- GeNbWO5N [Cc, #9]: r²SCANh mean atomic volume 13 Å³ per atom
- CsCuZnTiSe4 [Ama2, #40]: HSEsol mean atomic volume 28 Å³ per atom
- La16As2O16Te3Se2 [C2/m, #12]: r²SCAN+rVV10 mean atomic volume 22 Å³ per atom
- TlSbP2S6 [P21, #4]: DFT (r2SCAN) mean atomic volume 26 Å³ per atom
- CaZrSb [P4/nmm, #129]: DFT (r2SCAN) mean atomic volume 27 Å³ per atom
- Mn3NbO8 [P2, #3]: r²SCAN+U mean atomic volume 10 Å³ per atom
- Ge5P6 [C2/m]: hybrid DFT (HSE06) mean atomic volume 26 Å³ per atom
- potassium cuprate(III) [C2/m, #12]: r²SCAN+U mean atomic volume 15 Å³ per atom; vs lab value: KCuO2 (Cmcm): volume = 17.39 Å³/atom (diffraction)
- Mg4Zr [P-6m2, #187]: DFT (r2SCAN) mean atomic volume 22 Å³ per atom
- MgZnGe2As4 [Pc, #7]: r²SCAN+rVV10 mean atomic volume 23 Å³ per atom
- V2Mo2C3 [I4/mmm, #139]: DFT (r2SCAN) mean atomic volume 11 Å³ per atom
- Cs2Te3 [Pnma, #62]: hybrid DFT (HSE06) mean atomic volume 47 Å³ per atom
- NiPdO3 [C2/m, #12]: r²SCAN+U mean atomic volume 11 Å³ per atom
- Pt5AsSe3 [P21, #4]: DFT (r2SCAN) mean atomic volume 19 Å³ per atom
- Al2Si13P2S2 [P-4m2]: HSE06+D3 mean atomic volume 20 Å³ per atom
- Sn3TeS6 [C2]: vdW-DF3-opt2 mean atomic volume 26 Å³ per atom